Computed values

r²SCAN run on SrAg(SeO3)2 (C2/c, No. 15) finished: nearest neighbours (Se–O) = 1.67 Å, nearest neighbours (Ag–O) = 2.13 Å, nearest neighbours (Sr–O) = 2.59 Å
r2SCAN+rVV10 run on C10H22Cl4Cu2N2 (P21/c) finished: hole mass (along c) = 4.6 m_e
r²SCAN run on K2SrOsO6 (I4/m, No. 87) finished: quadrupole coupling size (Sr) = 0.864 MHz, highest NQR line (Sr) = 0.144 MHz
r²SCAN run on YMgPdPt (F-43m, No. 216) finished: formation energy = -1.0 eV per atom
r2SCAN+rVV10 run on InZrSe2 (P-3m1, No. 164) finished: quadrupole coupling size (Zr) = 10.6 MHz, highest NQR line (Zr) = 3.18 MHz, field gradient Vzz (Se) = 5.48 ×10²¹ V/m², field gradient's asymmetry (Se) = 0.00
r²SCAN run on ZnSc2O4 (Fd-3m, No. 227) finished: distance to the next valence band = 0.00 eV
r2SCAN+rVV10 run on RbAc2I7 (Cmmm) finished: calculated band gap = 3.1 eV
r2SCAN+rVV10 run on Cs2Li2CeS4 (C2/m, No. 12) finished: electron density of states mass = 27 m_e, effective density of conduction states at 300 K = 3.5e+21 per cm³, distance to the next conduction band = 0.01 eV, hole mass = 1.4 m_e, hole density of states mass = 1.4 m_e, effective density of valence states at 300 K = 4.3e+19 per cm³
r²SCAN run on Ba8Au2P (C2/m) finished: mean Bader charge (Ba) = 0.74 e, mean Bader charge (Au) = -1.96 e, mean Bader charge (P) = -2.00 e
r2SCAN+rVV10 run on Sr11Cd6Sb12 (C2/m) finished: volume = 32 Å³ per atom; vs measured: volume = 32.08 Å³/atom (diffraction)
r2SCAN+U run on BaEu2CoO5 (Immm, No. 71) finished: resistivity times mean free path along worst axis = 135 ×10⁻¹⁶ Ω m², spin polarisation of current = 100 %
r²SCAN run on TaGa2Al (I-4m2, No. 119) finished: permittivity at 633 nm (ε1) = 24, permittivity at 633 nm (ε2) = 25
r²SCAN run on Ca2Pd6Te (C2/m) finished: mean Bader basin volume (Ca) = 13.6 Å³, mean Bader basin volume (Pd) = 20.5 Å³, mean Bader basin volume (Te) = 22.8 Å³
r²SCAN run on YCuBC (P4/nmm, No. 129) finished: volume = 13 Å³ per atom
HSE run on Fe2Sc2O7 (Fd-3m) finished: calculated gap of one spin = 3.09 eV
r²SCAN run on LiGdP4O12 (C2/c) finished: volume = 12 Å³ per atom
r²SCAN run on Sc2Co2Ga3 (C2/m, No. 12) finished: largest spin moment within a sphere = 0.50 μB
r²SCAN run on CrNi5Ir2 (Pbam, No. 55) finished: states at the Fermi level per eV per atom of its element (Cr 3d) = 1.01, states at the Fermi level per eV per atom of its element (Ni 3d) = 1.03, states at the Fermi level per eV per atom of its element (Ir 5d) = 0.93
r²SCAN run on Hf2IrCu (P2_1/m, No. 11) finished: formation energy = -0.7 eV per atom
r2SCAN shifted to the HSE06 gap run on Rh2Sn3S3 (R-3, No. 148) finished: refractive index at long wavelengths = 3.67, electronic permittivity = 13.5, refractive index at 589 nm = 4.68, birefringence at long wavelengths = 0.002, birefringence at 589 nm = 0.062, onset of direct absorption at 1 per μm = 1.13 eV
r²SCAN run on La2IrPt3Sn4 (P-4m2, No. 115) finished: mean Bader charge (La) = 1.65 e, mean Bader charge (Ir) = -1.12 e, mean Bader charge (Pt) = -1.39 e, mean Bader charge (Sn) = 0.50 e
r²SCAN run on Sc2Rh4Ir2B (I4/mmm, No. 139) finished: nearest neighbours (Ir–B) = 2.06 Å, nearest neighbours (Rh–B) = 2.07 Å, nearest neighbours (Sc–Rh) = 2.82 Å
r²SCAN run on K5AtO6 (C2/m) finished: r2SCAN gap without the coupling = 1.51 eV
r²SCAN run on LaAsP4 (P21/m) finished: electron density of states mass = 0.55 m_e, effective density of conduction states at 300 K = 1e+19 per cm³, distance to the next conduction band = 0.78 eV, hole mass = 1.1 m_e, hole density of states mass = 1.6 m_e, effective density of valence states at 300 K = 5.1e+19 per cm³